Computed values

Within M06-SX, LiYAuGa (space group F-43m) is found to have a calculated minimum direct band gap of 1.395 eV.
Within DFT (PBEsol), LiNbO3-type MgSiO3 (at 1.5 gigapascals) (remark: without LO-TO splitting) is found to have a highest-frequency Γ mode without LO–TO splitting of 840 cm⁻¹. Experiment gives MgSiO3 (R-3) at ambient pressure a highest zone-centre phonon of 802 cm⁻¹ (powder, 293 K, Raman spectroscopy).